First-principles data

- rhombohedral Cr3FeO6 (R3, No. 146): rigid-ion Morse (force field) volume 10 Å³ per atom
- rhombohedral ordered AlP0.25As0.75 (R3m, No. 160): GGA-PBEsol volume 22 Å³ per atom
- T-YTaO4 (I41/a): GGA-PBEsol volume 12 Å³ per atom; vs experiment: YTaO4 (P2/c): volume 12.21 Å³/atom (diffraction)
- tetragonal DyNi2GeSi (P4/nmm, No. 129): GGA-PBE volume 15 Å³ per atom
- orthorhombic Cs2Sn2Cl3Br3 (Pmm2, No. 25), under biaxial strain of -1.2% in the (001) plane: r²SCAN volume 37 Å³ per atom
- Pt3Zn3Sb2 (Pmm2), at 8 GPa: GGA-PBEsol volume 16 Å³ per atom
- trigonal CdHgSSe (P3m1, No. 156): PET-OMat-S (machine-learned potential) volume 28 Å³ per atom
- cubic CdMgGa4O8 (F-43m, No. 216), under biaxial strain of +1% in the (001) plane: GGA-PBEsol volume 11 Å³ per atom